First-principles data

With PBEsol, we obtain for Cu2CdSnO4 [P-3m1, No. 164] (biaxially strained by +1% in the (10-10) plane) (remark: doubtful) a density of states N(E) averaged over approximately EF ± 0.2 eV of 0.431 states/eV per atom and a strain energy of 1.619 meV per atom.

Calculations on AuAg3In3Ga [Amm2, No. 38] (biaxially strained by -1% in the (010) plane) with PW91 yield a density of states N(E) averaged over approximately EF ± 0.2 eV of 0.325 states/eV per atom.

Calculations on PdH [Fm-3m, No. 225] (biaxially strained by -0.8% in the (001) plane) with PBEsol yield a density of states N(E) averaged over approximately EF ± 0.2 eV of 0.234 states/eV per atom, a mean Fermi speed of 7.758 10⁵ m/s, a strain energy of 0.540 meV per atom and an average of the two in-plane principal stresses (tension taken as positive) of -1.231 GPa.

Calculations on CdMnSeTe [P3m1] (on the lattice of CdZnSeTe) with PBEsol (remark: doubtful: the average over energy may be far from the value at the Fermi level itself, and can even change the other way) yield a density of states N(E) averaged over approximately EF ± 0.2 eV of 0.114 states/eV per atom and a spin polarization P close to the Fermi level of -36.78 %.

With SCAN, we obtain for CsSc2P2 [I4/mmm] a density of states N(E) averaged over approximately EF ± 0.2 eV of 0.604 states/eV per atom.

With rVV10, we obtain for NbTe2 [R3m, No. 160] (lattice fixed to that of MoTe2) a density of states N(E) averaged over approximately EF ± 0.2 eV of 1.069 states/eV per atom and a mean Fermi speed of 2.099 10⁵ m/s.

With PW91, we obtain for Mn3SnC [Pm-3m, No. 221] a density of states N(E) averaged over approximately EF ± 0.2 eV of 0.797 states/eV per atom, a spin polarization P close to the Fermi level of -36.58 % and a highest spin magnetic moment among all atomic sites of 1.062 μ_B. Measurements on it find an ordered moment of 2.4 μB (cubic antiperovskite, powder, for Mn, neutron diffraction).

Calculations on Ni6GaBi [Pmm2, No. 25] (biaxially strained by +4.5% in the (010) plane) with PBE (remark: doubtful) yield a density of states N(E) averaged over approximately EF ± 0.2 eV of 0.942 states/eV per atom.

Calculations on Si4C [C2/m, No. 12] (P = 3 GPa) with PBEsol yield a density of states N(E) averaged over approximately EF ± 0.2 eV of 0.095 states/eV per atom.

Calculations on ZrCl3 [P63/mcm, No. 193] (biaxially strained by -2.4% in the (10-10) plane) with r2SCAN+rVV10 (remark: doubtful: the average over energy may be far from the value at the Fermi level itself, and can even change the other way) yield a density of states N(E) averaged over approximately EF ± 0.2 eV of 0.300 states/eV per atom.

Calculations on Sn2Se3Te [P3m1] (on the lattice of Mo2Se3Te) with LDA yield a density of states N(E) averaged over approximately EF ± 0.2 eV of 0.566 states/eV per atom.

With r2SCAN, we obtain for CaCuAlSb2 [P3m1, No. 156] ((0001) in-plane biaxial strain of +1.5%, no out-of-plane cell relaxation) a density of states N(E) averaged over approximately EF ± 0.2 eV of 0.057 states/eV per atom.

With PBE+D3(BJ), we obtain for Sn3CuO4 [P4mm, No. 99] (biaxially strained by -1.6% in the (100) plane) a density of states N(E) averaged over approximately EF ± 0.2 eV of 0.216 states/eV per atom, a spin polarization P close to the Fermi level of -1.81 %, a highest spin magnetic moment among all atomic sites of 0.450 μ_B, a strain energy of 3.512 meV per atom and an average of the two in-plane principal stresses (tension taken as positive) of -1.859 GPa.

With PBE+rVV10L, we obtain for ordered ReS0.5Se1.5 [P3m1, No. 156] a density of states N(E) averaged over approximately EF ± 0.2 eV of 0.717 states/eV per atom.

Calculations on Ta6AuAg [Pm-3, No. 200] with MS2 yield a density of states N(E) averaged over approximately EF ± 0.2 eV of 1.389 states/eV per atom.

Calculations on MnFeCoNi5 [Pmm2, No. 25] (biaxially strained by +0.5% in the (001) plane) with PBEsol yield a density of states N(E) averaged over approximately EF ± 0.2 eV of 0.834 states/eV per atom, a spin polarization P close to the Fermi level of -14.09 %, a highest spin magnetic moment among all atomic sites of 3.105 μ_B, a strain energy of 0.393 meV per atom and an average of the two in-plane principal stresses (tension taken as positive) of 1.248 GPa.

With r2SCAN, we obtain for WMo2 [Fmmm] a density of states N(E) averaged over approximately EF ± 0.2 eV of 0.490 states/eV per atom and a mean Fermi speed of 8.011 10⁵ m/s.

With PBEsol, we obtain for shandite-type Rh3Pb2Se2 (P = 2 GPa) a density of states N(E) averaged over approximately EF ± 0.2 eV of 0.464 states/eV per atom and a melting temperature of 1131 K. Measurements on Rh3Pb2Se2 (R-3m) at ambient pressure find a melting point of 1121 K (powder, DTA peak in sealed silica ampoule).

Calculations on Mo2N [R-3m, No. 166] with r2SCAN+D3(BJ) yield a density of states N(E) averaged over approximately EF ± 0.2 eV of 0.536 states/eV per atom and a mean Fermi speed of 4.116 10⁵ m/s.

Calculations on Ti5Al2C3 [R-3m, No. 166] (biaxially strained by -2% in the (0001) plane) with LDA yield a density of states N(E) averaged over approximately EF ± 0.2 eV of 0.355 states/eV per atom.

With LDA, we obtain for Hf3Cu4Ge2 [P-62m, No. 189] a density of states N(E) averaged over approximately EF ± 0.2 eV of 0.315 states/eV per atom.

With r2SCAN, we obtain for η-Hf3N2 [R-3m, No. 166] (biaxially strained by -2% in the (0001) plane) a density of states N(E) averaged over approximately EF ± 0.2 eV of 0.270 states/eV per atom, a strain energy of 17.64 meV per atom and an average of the two in-plane principal stresses (tension taken as positive) of -10.35 GPa.

Calculations on ordered Sn0.5Ge0.5 [Imm2, No. 44] ((001) in-plane biaxial strain of +1%, no out-of-plane cell relaxation) with vdW-DF-C09 yield a density of states N(E) averaged over approximately EF ± 0.2 eV of 0.065 states/eV per atom.

With PBE, we obtain for BaYAs [I4/mmm, No. 139] (biaxially strained by -2% in the (110) plane) a density of states N(E) averaged over approximately EF ± 0.2 eV of 1.008 states/eV per atom, a strain energy of 9.187 meV per atom and an average of the two in-plane principal stresses (tension taken as positive) of -2.642 GPa.